First-principles data

formula	symmetry	observed	method	volume [Å³ per atom]
CuO	P42/mmc	CuO (C2/c): volume 10.11 Å³/atom (diffraction)	r2SCAN	10.8